In the lab, ThO2 (Fm-3m) shows a = 5.59 Å (cubic). We ran SCAN on cubic ThO2 and found that its lattice constant a is 5.596 Å.

Experiment gives CeRhAs (Pnma) a bulk modulus of 70 GPa (250 K, synchrotron powder XRD in a diamond anvil cell to 2.5 GPa). We ran RPBE on CeRhAs (Pnma) and found that its bulk modulus is 96 GPa.

Experiment gives NH6AsO4 (I-42d) a volume of 9.53 Å³/atom (diffraction). When NH6AsO4 (No. 122) is calculated with RPBE, the volume is 10.7 Å³ per atom.

We ran rVV10 on MnI2 (P-3m1) and found that its volume is 33.6 Å³ per atom.

Measurements on LiCl (Fm-3m) find a bulk modulus of 31.8 GPa (single crystal, 295 K, single-crystal elastic constants). When rock-salt LiCl (No. 225) is calculated with PBE0, the bulk modulus is 34 GPa.

We ran HSE06+D3 on rock-salt LaS (remark: without LO-TO splitting) and found that its top optical phonon is 286 cm⁻¹.

When inverse Heusler Fe2CoGa is calculated with revPBE+D3, the lattice constant a is 5.653 Å.

In the lab, LiH (Fm-3m) shows a refractive index of 1.9 (prism indices at 436-589 nm extrapolated to infinite wavelength). We ran PBE+D3 on LiH (Fm-3m) (remark: of the electrons alone, at long wavelengths) and found that its refractive index is 2.14 and its birefringence is 0.000.

In experiments on Pt2Al3 (P-3m1), a = 4.207, c = 5.173 Å (Ni2Al3 type, powder XRD with LaB6 standard). When Pt2Al3 (No. 164) is calculated with DFT (PBE), the lattice constant a is 4.241 Å and the lattice constant c is 5.233 Å.

Experiment gives GdPt2 (Fd-3m) a formation enthalpy of -299.9 kJ/mol (powder, direct synthesis calorimetry). When GdPt2 (No. 227) is calculated with rev-vdW-DF2, the energy of formation is -1.11 eV per atom.

When infinite-layer LaNiO2 is calculated with BLYP, the bulk modulus is 134 GPa.

Measurements on Tl3VS4 (I-43m) find a = 7.504 Å (diffraction). We ran optB88-vdW on Tl3VS4 (No. 217) and found that its lattice constant a is 7.589 Å.

Experimentally, Sr2CaWO6 (P21/c) has a volume of 13.84 Å³/atom (293 K, diffraction). When Sr2CaWO6 (P21/c) is calculated with revPBE+D3, the volume is 13.9 Å³ per atom.

We ran r2SCAN0 on alpha-MnS and found that its calculated least direct gap is 4.82 eV.

When CrOCl (Pmmn) is calculated with revPBE+D3 (remark: in its own antiferromagnetic order), the net moment is 0.00 μB per atom.

In experiments on KVO3 (Pbcm), the formation enthalpy is -2.425 eV/atom (orthorhombic). When KVO3 (No. 57) is calculated with r2SCAN+rVV10, the energy of formation is -2.57 eV per atom.

When L12 NbRh3 is calculated with AM05, the bulk modulus is 284 GPa.

When hexagonal CrH is calculated with revPBE+D3, the net moment is 0.00 μB per atom.

As measured, BaTi5O11 (P21/c) has a volume of 11.77 Å³/atom (diffraction). We ran BLYP on BaTi5O11 (P21/c) and found that its volume is 12.6 Å³ per atom.

As measured, ZnSnAs2 (I-42d) has a transverse speed of sound of 2.49 km/s and a Debye temperature of 271 K (from data near 4 K, thermal conductivity). We ran vdW-DF3-opt2 on chalcopyrite ZnSnAs2 (I-42d) and found that its longitudinal speed of sound is 4.25 km/s, its transverse speed of sound is 2.39 km/s and its Debye temperature is 266 K.

In experiments on TlBr (Pm-3m), the refractive index is 2.35 (at 5000 nm). When CsCl-type TlBr is calculated with r2SCANh (remark: of the electrons alone, at long wavelengths), the refractive index is 2.29 and the birefringence is 0.000.

When KPb2Cl5 (No. 14) is calculated with AM05, Reuss's bound, as under hydrostatic pressure (remark: it relaxed far from the starting structure), the bulk modulus is 16 GPa.

Measurements on Sb2S3 (Pnma) find a band gap of 1.7 eV (0 K). We ran hybrid DFT (HSE06) on stibnite Sb2S3 (based on the r²SCAN-rVV10 crystal structure) and found that its calculated band gap is 1.82 eV.

When Be2SiO4 (R-3) is measured, the static permittivity is 6.21 (phenacite, single crystal, at 1 MHz, average over directions, two-terminal with edge corrections). When Be2SiO4 (R-3) is calculated with PBE0, the static permittivity is 5.9.